Calculated properties

InSb₂Se (P1̄) / r2SCAN+rVV10 / volume per atom 32.8 Å³ per atom
ordered Ga₀.₅Al₀.₅N (Cmmm) / r²SCAN / volume per atom 11.4 Å³ per atom
beryllium silicon nitride (Pmc2₁) / HSE / volume per atom 8.2 Å³ per atom; vs lab value: BeSiN2 (Pna21): volume 8.36 Å³/atom (diffraction)
rhombohedral calcium monouranate / r2SCAN+rVV10 / volume per atom 12.6 Å³ per atom
Mg₃Si₆As₈ (R3̄m) / LAK / volume per atom 24.4 Å³ per atom
half-Heusler TiCoAs / r²SCAN / volume per atom 14.4 Å³ per atom
SrLa₂GaHf₅Se₃S₁₀ (C2/m) / r²SCAN / volume per atom 23.8 Å³ per atom
Hf₂Nb₃AlGeSi₂ (Pnma) / r²SCAN / volume per atom 17.0 Å³ per atom